hexagonal Tl2Pd3Ca [P6mm] by r²SCAN => mean atomic volume 21.4 Å³/atom
cubic Pt3Zn2O8 [P4332] by r²SCAN => net spin moment 0.00 μB/atom
tetragonal Al2Ga3ZnZr2 [I4mm] by r²SCAN => electron-phonon resistivity at 300 K 14.1 μΩ-cm
tetragonal TiPb2GeO6 [I4mm], temperature: 300, bands: hse06, carriers: holes, doping: 19 by AMSET (r²SCAN's bands fitted to HSE06's, with spin-orbit coupling) => AMSET-predicted Seebeck coefficient α at nh = 10¹⁹ cm⁻³ and T = 300 K 250 μV/K, AMSET-calculated p-type power factor maximized over carrier concentration at 300 K 13.2 μW/(cm K²), p-type zT_max at 300 K for an assumed κ_lat 0.27
tetragonal W2TaB2 [P4/mbm] by r²SCAN => heat of formation -0.40 eV/atom
monoclinic TlKSe [P21/m] by r²SCAN => crystallographic density Dx 5.11 g/cm³, crystal binding energy relative to isolated atoms 2.72 eV/atom
cubic Tc2MoTi [Fm-3m] by r²SCAN => heat of formation -0.40 eV/atom
alpha-B2O3 [P3121] by r²SCAN => Wigner coherence term as a fraction of the total lattice thermal conductivity at 300 K (r2SCAN, Boltzmann transport) 4 %, max/min LTC anisotropy at 300 K (DFT-r2SCAN + BTE) 2.17, 300 K lattice thermal conductivity (LTC) in the lowest-κ direction from r2SCAN Boltzmann transport calculations 5.05 W/m·K, r2SCAN BTE mode-averaged phonon linewidth normalized by frequency at 300 K 1.1 %, max. principal κL (300 K, BTE, r2SCAN) 10.97 W/m·K, isotope-pure κph at T = 300 K, averaged over directions (BTE, r2SCAN) 9.33 W/m·K
monoclinic Nb7AcBa2O17 [P2/m], wavelength: 555, thickness: 200 by r²SCAN, for the best-conducting or the mean polarisation (remark: above a zero of ε1 at 1.43 eV that is too damped to count) => lowest plasmon energy (best-conducting or mean polarization) 13.55 eV
CrB-type SrSi [Cmcm] by r²SCAN => mean atomic volume 27.7 Å³/atom; vs observed: volume = 27.64 Å³/atom (diffraction)
rhombohedral Bi2S3 [R-3m], start: r²SCAN by GW (G0W0 from r²SCAN) => calculated band gap 1.33 eV; vs observed: Bi2S3 (orthorhombic, Pnma): band gap = 1.3 eV
hexagonal AlCuLu [P-62m] by r²SCAN+rVV10 => mean atomic volume 17.7 Å³/atom
Lu2In4O9 [P-3c1] by r²SCAN => r2SCAN electronic dielectric constant 4.24
LiBO2 [Cmc21], gap: G0W0 by the Bethe-Salpeter equation (on r²SCAN's bands) => BSE-calculated electron–hole binding energy of the lowest-lying spin-singlet exciton 1.104 eV, first bright exciton energy above S1 44 meV, total oscillator strength density of the lowest-lying bright exciton 2.56 per nm³, oscillator strength of the first bright exciton along its strongest polarization direction 7.7 per nm³, ΔEST 30.8 meV
trigonal NbLiTeO6 [P3] by vdW-DF-cx => mean atomic volume 12.4 Å³/atom
monoclinic TiThCl8 [C2] by r²SCAN+rVV10 with independent particles and HSE06's gap => ε∞ (IPA) 3.64, Abbe number (νd) 17.0, polarization-dependent absorption edge shift 0.09 eV, theoretical maximum solar cell efficiency for a film 500 nm thick 0.8 %, absorption coefficient at 589 nm 0.00 per μm
orthorhombic MgCs2Br4 [Pnma] by r²SCAN => heat of formation -1.93 eV/atom
monoclinic Cd2Rb2TeO6 [C2/m] by r²SCAN => crystallographic density Dx 5.59 g/cm³, energy relative to competing phases -28 meV atom⁻¹, crystal binding energy relative to isolated atoms 3.54 eV/atom
YVO4 [I41/amd] by r²SCAN+rVV10 => min ω_opt(Γ) 82 cm⁻¹, highest zone-centre vibrational frequency including the LO shift 974 cm⁻¹
Na3SbSeS3 [R3m] by HSE => mean atomic volume 24.3 Å³/atom
orthorhombic Nb2Ba2O7 [Cmc21] by r²SCAN => net spin moment 0.00 μB/atom
orthorhombic HfPdBaS3 [Cmcm] by r²SCAN (remark: without LO-TO splitting) => highest Γ-point phonon frequency 326 cm⁻¹
tetragonal WTiB2O8 [I-4] by HSE => calculated band gap 3.37 eV
hexagonal Pr3AgLi2Cl12 [P-6], temperature: 300 by PET-OMat, anharmonic (SCPH), on a structure that the potential relaxed and DFT didn't => lowest static phonon frequency in the supercell at 300 K (SCPH, machine-learned potential) -20 cm⁻¹, lowest static phonon frequency among unit-cell-doubling modes at 300 K from SCPH using a machine-learning interatomic potential -19 cm⁻¹, static SCPH frequency of the lowest zone-center optical mode (when polar) at 300 K using an MLIP -20 cm⁻¹, SCPH anharmonicity parameter σ at T = 300 K with quantum nuclear motion, using a machine-learning interatomic potential 0.42, σ^A (300 K, SCPH, MLIP, no zero-point motion) 0.42
Ba2Ag2Te3 [R-3m] by r²SCAN+rVV10 => net spin moment 0.00 μB/atom
hexagonal Nb2BAs [P63/mmc] by r²SCAN => spin polarization of the current (negative for minority spin) 0.0 %
rhombohedral InRh3Tb2 [R-3m] by a learned potential, quasi-harmonic to first order, on a structure that the potential relaxed and DFT didn't => thermal expansion coefficient along the c axis at 300 K from a machine-learned potential 15.5 ppm/°C
cubic CaBa [Pm-3m] by isotropic Eliashberg theory in PBEsol => isotropic Eliashberg Tc 0.1 K
In2HfF6 [P-3m1] by r²SCAN+rVV10 => net spin moment 0.00 μB/atom
orthorhombic Al3Li2O4N [Cmc21] by r²SCAN => crystallographic density Dx 2.86 g/cm³, energy relative to competing phases 23 meV atom⁻¹, crystal binding energy relative to isolated atoms 5.69 eV/atom
orthorhombic In3MgLi2 [Pmma], wavelength: 190, thickness: 10 by r²SCAN, from the optical spectrum => ωp,intra 5.81 eV
tetragonal BiNaCs2Br6 [I4/m], temperature: 300, bands: hse06, carriers: holes, doping: 19 by strained cells' levels (r²SCAN, without spin-orbit coupling) => valence-band deformation potential 0.7 eV